{"compound": "Rb2KPdCl5F", "space_group": "Cm", "method": "hybrid DFT (HSE06)", "computed energy gap [eV]": 0.00}
{"compound": "InCo3Mn2", "space_group": "Cmmm", "method": "AM05", "computed energy gap [eV]": 0.00}
{"compound": "chalcopyrite magnesium silicon nitride", "system": "5 GPa", "method": "DFT (r2SCAN)", "remark": "without LO-TO splitting", "highest-frequency Γ mode without LO–TO splitting [cm-1]": 909, "experimental value": "MgSiN2 (wurtzite-derived orthorhombic, Pna21) at ambient pressure: highest zone-centre phonon 1026 cm⁻¹ (powder, Raman)"}
{"compound": "AlGaNP", "space_group": "P3m1", "system": "-0.75% uniaxial deformation along [11-20]", "method": "hybrid DFT (HSE06)", "E(ε) − E(0) [meV/atom]": 0.444, "uniaxial stress σ (positive in tension) [GPa]": -1.004}
{"compound": "ScLu2Li3Te6", "space_group": "P-31m", "method": "r2SCAN+D3(BJ)-ATM", "directional harmonic mean hole mass ⟨1/mh*⟩⁻¹ [mₑ]": 0.302, "maximum phonon frequency at Γ (simulation cell) [cm-1]": 291.2, "mixing energy relative to LiLuTe2 and LiScTe2 in the P-3m1 structure [meV/atom]": 2.863}
{"compound": "SrAlSn3", "space_group": "I4mm", "method": "DFT-PBEsol", "softest optical mode frequency at q = 0 (negative if unstable) [cm-1]": 47.86}
{"compound": "TaGe", "space_group": "I41md", "method": "DFT (r2SCAN)", "electronic density of states near the Fermi level (within about 0.2 eV) [states/eV per atom]": 0.829, "mean Fermi velocity ⟨vF⟩ [10⁵ m/s]": 2.320}
{"compound": "K2CsAs", "space_group": "Fm-3m", "system": "lattice fixed to that of CsK2Sb", "method": "DFT (r2SCAN)", "computed direct band gap [eV]": 0.907}
{"compound": "Cu4LaCa", "space_group": "Imm2", "method": "HISS", "electronic density of states near the Fermi level (within about 0.2 eV) [states/eV per atom]": 0.429}
{"compound": "Sn4Se3Te", "space_group": "R-3m", "system": "lattice fixed to that of Pb4Se3Te", "method": "DFT (r2SCAN)", "average nearest-neighbour interatomic distance [Å]": 3.115, "average Sn-site bond length (6 nearest neighbors) [Å]": 3.134}
{"compound": "Sr4SiGeO8", "space_group": "F222", "system": "applied [100]–[001] shear of +2.25%", "method": "hybrid DFT (HSE06)", "computed energy gap [eV]": 5.35}
{"compound": "Bi2FeBa3O9", "space_group": "P-3m1", "system": "6 GPa", "method": "DFT (r2SCAN)", "electronic density of states near the Fermi level (within about 0.4 eV) [states/eV per atom]": 0.077, "spin polarization near EF [%]": -22.59, "maximum site-projected spin moment [Bohr magnetons]": 3.839}